First-principles data

DFT (r2SCAN) gives TiZnCuKSe3S [Ama2, #40] a volume per atom of 26.0 Å^3/atom.
DFT (r2SCAN) predicts that Ca2NBr [R-3m] has a volume per atom of 20.3 Å^3/atom.
DFT (r2SCAN) gives Cu2Mo4O13 (copper molybdenum oxide) [P-1, #2] a volume per atom of 14.6 Å^3/atom.
DFT (r2SCAN) gives thorium diarsenide (ThAs2) [Pnma, #62] a volume per atom of 24.3 Å^3/atom. Experimentally, ThAs2 (P4/nmm) has a volume of 23.86 Å³/atom (diffraction).
DFT (r2SCAN) gives Hf8Cd8O (hafnium cadmium oxide) [Pmm2, #25] (without spin polarization) a volume per atom of 21.0 Å^3/atom.
DFT (r2SCAN) predicts that telluropalladinite (Pd9Te4) has a volume per atom of 18.2 Å^3/atom. Experimentally, Pd9Te4 (P21/c) has a volume of 17.66 Å³/atom (diffraction).
r2SCAN+rVV10 gives InNbMoO7 (indium niobium molybdenum oxide) [P2_1/m, #11] a volume per atom of 13.4 Å^3/atom.
DFT (r2SCAN) predicts that ZrPtGe [Pnma] has a volume per atom of 17.1 Å^3/atom. Experiment gives ZrPtGe (Pnma) a volume of 16.91 Å³/atom (295 K, diffraction).
DFT (r2SCAN) gives Ba2ZnB2O6 [C2/m, #12] a volume per atom of 12.6 Å^3/atom. Measurements on Ba2ZnB2O6 (Pca21) find a volume of 15.12 Å³/atom (diffraction).
r2SCAN+U+rVV10 predicts that TlCuSO5H [P2_1/m, #11] has a volume per atom of 12.5 Å^3/atom. In experiments on it, the volume is 12.96 Å³/atom (diffraction).
DFT (r2SCAN) predicts that Pb3Sc4O12 [R3] has a volume per atom of 12.4 Å^3/atom.
hybrid DFT (HSE06) predicts that antimony pentoxide (Sb2O5) [Pnn2, #34] has a volume per atom of 12.1 Å^3/atom. Experiment gives Sb2O5 (C2/c) a volume of 11.37 Å³/atom (diffraction).
r2SCAN+U predicts that Li2MnFeO4 (lithium manganese iron oxide) [Imma, #74] has a volume per atom of 9.2 Å^3/atom.
r2SCANh gives CdMgSi2As4 [Pc, #7] a volume per atom of 23.6 Å^3/atom.
hybrid DFT (HSE06) predicts that Pb15NiS32 [I4] has a volume per atom of 23.8 Å^3/atom.
hybrid DFT (HSE06) gives TlYO3 (thallium yttrium oxide) [Ibca, #73] a volume per atom of 14.8 Å^3/atom.